First-principles data

When W_Re in cubic ReO3 (substituted fraction x = 1/8) is calculated with vdW-DF-C09 (remark: doubtful: it includes the strain energy of another functional's geometry), the substitutional energy is -2.09 eV. We ran DFT (PBE) on the (001) face of C54-TiSi2 (t_film = 6.4 Å) and found that its electron work function is 3.76 eV. When TiSi2 (Fddd) is measured, the work function is 4 eV (approximate mid-value of reported values). We ran DFT (PBE) on the (100) face of ordered W0.5Mo0.5Si2 (C2/m) (t_film = 11.8 Å) and found that its surface formation energy is 2.41 J m-2. When neutral v_O (site 2 of 4) in Ti3MnO8 (titanium manganese oxide) (P6_3mc) (24-atom simulation cell) is calculated with PW91, the calculated width of the largest electronic gap close to EF is 1.032 eV and the calculated HOMO-LUMO gap is 0.000 eV. We ran PBE+D3(BJ) on As substituting for Te (site 3 of 3) in a sheet of Al2TeSe (11.1% As) and found that its CBM depth below vacuum is 4.88 eV. We ran DFT-LDA on cubic SrTiO3 and found that its calculated width of the largest electronic gap close to EF is 1.784 eV and its calculated HOMO-LUMO gap is 1.784 eV. As measured, it has a band gap of 3.2 eV (powder, photoelectrochemical photocurrent spectrum). We ran DFT-LDA on a neutral Ti vacancy in TiTaNbC3 (I4mm) (30-atom cell, from the pure elements) and found that its E_f is 6.50 eV. When Cr2GaC MAX phase (P63/mmc) is calculated with DFT (PBEsol), the density of states N(E) averaged over approximately EF ± 0.2 eV is 0.814 states/eV per atom. When Ta3Fe (Fm-3m) is calculated with PET-OMat-S (machine-learned potential), the alloy formation energy referenced to the Im-3m phases of tantalum and iron is 21.86 meV atom⁻¹. We ran DFT (PBE) on La4Ru2MnFeSi4 (I-42m) and found that its formation energy per atom is -0.64 eV atom⁻¹. We ran DFT (PBE) on LiScTe4 (lithium scandium telluride) (P2_1/c) (remark: doubtful: it includes the strain energy of another functional's geometry) and found that its formation energy per atom is -0.72 eV atom⁻¹. We ran RPBE on the (010) face of beta-PtI2 (t_film = 17.0 Å) and found that its CBM depth below vacuum is 4.85 eV. When Cs3BiSbBr9 (P3m1) is calculated with DFT-LDA, the mh* (harmonic average over directions) is 1.012 m0. When YRe2GeC (Cmcm) is calculated with DFT (PBE), the V/N is 16.2 Å³ per atom. We ran rev-vdW-DF2 on a 2D sheet of Ti2CTe2 (I4/mmm) (N = 2 layers) and found that its nearest-neighbor distance averaged over all atoms is 2.378 Å, its geometric thickness (center to center of the outermost atoms) is 10.46 Å and its mean spacing of neighbouring layers is 6.536 Å. When ordered W0.5Mo0.5Te2 (Cm) is calculated with RPBE, the calculated Eg^dir is 0.999 eV. When the (100) face of In2S2Se (C2) (t_film = 19.8 Å) is calculated with PBEsol+D3(BJ), the CBM depth below vacuum is 5.54 eV. When Al3BNP3 (Amm2) is calculated with DFT (PBE) (remark: doubtful: it includes the strain energy of another functional's geometry), the formation energy per atom is -0.57 eV atom⁻¹. When the (001) face of Ti-Pd compound Ti2Pd3 (Cmcm) (t_film = 4.6 Å) is calculated with rev-vdW-DF2, the electron work function is 4.37 eV. We ran DFT (PBEsol) on Sr_Ba in cubic double perovskite Ba2CaOsO6 (substituted fraction x = 1/8) (remark: not the ground state) and found that its density of states N(E) averaged over approximately EF ± 0.4 eV is 0.423 states/eV per atom, its spin polarization around the Fermi energy is 46.66 %, its total magnetic moment per cell is 6.986 μB and its maximum site-projected spin moment is 1.104 μB. When the (11-20) face of WAlN2 (tungsten aluminum nitride) (P3m1) (t_film = 9.0 Å) is calculated with optB86b-vdW (remark: doubtful: it includes the strain energy of another functional's geometry), the surface formation energy is 1.60 J m-2. We ran r2SCAN meta-GGA on the (100) face of YRu2Si2 (yttrium ruthenium silicide) (I4/mmm) (t_film = 8.3 Å) (remark: doubtful: it includes the strain energy of another functional's geometry) and found that its surface formation energy is 2.40 J m-2. When the (010) face of Ta-W-Mo compound TaW2Mo (Cmm2) (t_film = 11.3 Å) is calculated with PET-OMAD-S (machine-learned potential), the surface formation energy is 3.15 J m-2. We ran DFT (PBE) on the (100) surface of SnSiO4 (P-421m) (11.3 Å film) and found that its calculated Eg^dir is 1.913 eV.